formula, space group, system, method, result, measured
LaNi, Cmcm, -, r2SCAN, superconducting temperature at other mu star (0.10) 3.5 K; superconducting temperature at other mu star (0.16) 1.9 K, -
Sn2P2S6, P21/c, -, r2SCAN, volume 24.1 Å³ per atom, volume 22.66 Å³/atom (diffraction)
Ba2SmNbO6, Fm-3m, hole transport, HSE06, Seebeck coefficient at 300 K (doping 1e+18 per cm³) 750 μV/K; Seebeck coefficient at 300 K (doping 1e+19 per cm³) 552 μV/K; Seebeck coefficient at 300 K (doping 1e+20 per cm³) 354 μV/K; Seebeck coefficient at 300 K (doping 1e+21 per cm³) 167 μV/K, -
HfTiS4, C2/m, conduction electrons, HSE06 + spin-orbit coupling, Seebeck coefficient at 600 K (doping 1e+18 per cm³) -693 μV/K; Seebeck coefficient at 600 K (doping 1e+19 per cm³) -495 μV/K; Seebeck coefficient at 600 K (doping 1e+20 per cm³) -302 μV/K; Seebeck coefficient at 600 K (doping 1e+21 per cm³) -135 μV/K, -